DFT results

Crystal & Space group & Case & Functional & Remark & Result & measured \\
\hline
Cs3Sb2I9 & P-3m1 & - & B3LYP & - & a-axis length 8.906 angstrom; c lattice constant 10.964 angstrom & a = 8.407, c = 10.399 Å (layered polymorph, 300 K, powder XRD) \\
CsCl-type TmCd & - & - & DFT-PBEsol & - & speed of sound for longitudinal waves 3.36 km/s; transverse acoustic velocity 1.78 km/s; T_D 200 K & - \\
potassium triborate (KB3O5) & P2_1/c & - & SCAN & - & a-axis length 9.246 angstrom; b-axis length 6.625 angstrom; c lattice constant 20.996 angstrom; crystallographic angle β 94.57 ° & - \\
rhombohedral perovskite cesium germanium chloride & - & - & rev-vdW-DF2 & - & heat of formation -1.5 eV per atom & - \\
CuAl2-type diiron boride & - & - & B3LYP & - & heat of formation -0.1 eV per atom & formation enthalpy -71 kJ/mol \\
monoclinic lithium carbonate & - & - & DFT-PBE & - & a-axis length 8.363 angstrom; b-axis length 5.011 angstrom; c lattice constant 6.348 angstrom; crystallographic angle β 114.01 ° & a = 8.361, b = 4.977, c = 6.196 Å (298 K, neutron powder diffraction, on the paper's own axes) \\
mullite-type Bi2Fe4O9 & - & - & BLYP & - & atomic volume 15 Å^3/atom & volume 13.43 Å³/atom (diffraction) \\
LiYbW2O8 & P2/c & - & DFT-PBEsol & - & atomic volume 12 Å^3/atom & volume 11.82 Å³/atom (diffraction) \\
orthorhombic potassium cyanide & Pmmn & - & DFT (r2SCAN) & - & effective isotropic shear modulus μ 6.08 GPa; polycrystalline elastic modulus E 16.4 GPa; polycrystalline Poisson's ratio ν 0.344 & - \\
fcc Ca & Fm-3m & - & vdW-DF2 & - & atomic volume 41 Å^3/atom & volume 43.34 Å³/atom (diffraction) \\
α-MnAs & P63/mmc & - & revPBE+D3 & - & atomic volume 15 Å^3/atom & MnAs (Pnma): volume 16.73 Å³/atom (diffraction) \\
Sr2(VO)3(SeO3)5 & Pnma & - & PBE0 & - & atomic volume 15 Å^3/atom & volume 14.57 Å³/atom (293 K, diffraction) \\
C14 Laves phase NbFe2 & P63/mmc & - & DFT (r2SCAN) & - & net spin moment 1.5 μB per atom & - \\
La4FeSb2S10 & Pbcm & - & PBE0 & - & a-axis length 15.049 angstrom; b-axis length 7.640 angstrom; c lattice constant 13.384 angstrom & a = 15.066, b = 7.59, c = 13.341 Å (293 K, diffraction, on the paper's own axes) \\
monoclinic gallium oxide & - & - & DFT-PBEsol & - & elastic stiffness c33 328 GPa; elastic stiffness c44 51.4 GPa; elastic stiffness c66 91.5 GPa & - \\
zinc selenite (ZnSeO3) & Pbca & - & DFT (r2SCAN) & - & atomic volume 14 Å^3/atom & volume 13.40 Å³/atom (diffraction) \\
monoclinic gallium telluride & C2/m & - & BLYP & it relaxed far from the starting structure & static dielectric constant 7 & static permittivity 9.7 (along c) \\
orthorhombic YF3 & Pnma & - & optB86b-vdW & - & heat of formation -4.3 eV per atom & formation enthalpy -1720 kJ/mol (YF3 type) \\
Bi3(TeO6)(BO3) & P63 & - & hybrid DFT (HSE06) & - & atomic volume 14 Å^3/atom & volume 13.97 Å³/atom (293 K, diffraction) \\
rock salt tantalum carbide & - & - & PBE+D3 & - & effective isotropic shear modulus μ 232 GPa; polycrystalline elastic modulus E 568 GPa; polycrystalline Poisson's ratio ν 0.223; elastic stiffness c11 780 GPa; elastic stiffness c12 122 GPa; elastic stiffness c13 122 GPa & shear modulus 220 GPa (B1, 300 K), Young's modulus 560 GPa, Poisson's ratio 0.24 (experiment of Brown et al. 1966), C11 595 GPa (B1, single crystal, ultrasonics), C12 150 GPa (B1, single crystal, neutron data) \\
MnP-type iridium monosilicide & Pnma & - & rVV10 & - & net spin moment 0.0 μB per atom & - \\
filled skutterudite LaRu4P12 & - & - & DFT-PBE & - & elastic stiffness c33 291 GPa; elastic stiffness c44 103 GPa; elastic stiffness c66 103 GPa & - \\
MnP-type rhodium germanide & - & - & MS2 & - & heat of formation -0.6 eV per atom & formation enthalpy -113.8 kJ/mol (direct synthesis calorimetry) \\
antifluorite sodium sulfide & - & - & r²SCAN+rVV10 & - & heat of formation -1.3 eV per atom & formation enthalpy -365 kJ/mol, or -1.26 eV/atom (298 K, thermochemical tables) \\
sodium hexatitanate (Na2Ti6O13) & C2/m & - & vdW-DF-cx & - & atomic volume 12 Å^3/atom & volume 12.20 Å³/atom (diffraction) \\
lithium metagermanate (Li2GeO3) & Cmc2_1 & - & hybrid DFT (HSE06) & - & elastic stiffness c33 138 GPa; elastic stiffness c44 57.2 GPa; elastic stiffness c66 38.6 GPa & - \\
EuCdGeSe4 & Ama2 & - & r²SCANh & - & atomic volume 28 Å^3/atom & - \\
monazite cerium phosphate & - & - & r²SCAN0 & - & effective isotropic shear modulus μ 58.8 GPa; polycrystalline elastic modulus E 152 GPa; polycrystalline Poisson's ratio ν 0.296; elastic stiffness c11 270 GPa; elastic stiffness c12 76.4 GPa; elastic stiffness c13 75.0 GPa & shear modulus 58 GPa (polycrystal), Young's modulus 150 GPa (polycrystal) \\
fcc nickel & - & - & LAK & - & site-resolved spin magnetic moment of Ni 0.98 Bohr magnetons & ordered moment 0.6 μB (for Ni, reduced to saturation at 0 K) \\
cubic nickel disulfide & - & - & BLYP & - & effective isotropic shear modulus μ 39.0 GPa; polycrystalline elastic modulus E 99.4 GPa; polycrystalline Poisson's ratio ν 0.275; elastic stiffness c11 110 GPa; elastic stiffness c12 55.3 GPa; elastic stiffness c13 55.3 GPa & - \\
tetragonal gadolinium dicarbide & - & - & DFT (r2SCAN) & - & site-resolved spin magnetic moment of Gd 6.90 Bohr magnetons & - \\
rutile titanium dioxide & - & on the r2SCAN structure & DFT-PBEsol & on the structure from r²SCAN, of the electrons alone, at long wavelengths & optical refractive index 2.81; birefringence magnitude 0.255 & refractive index 2.8 (rutile), size of the birefringence 0.287 (rutile, at 589 nm) \\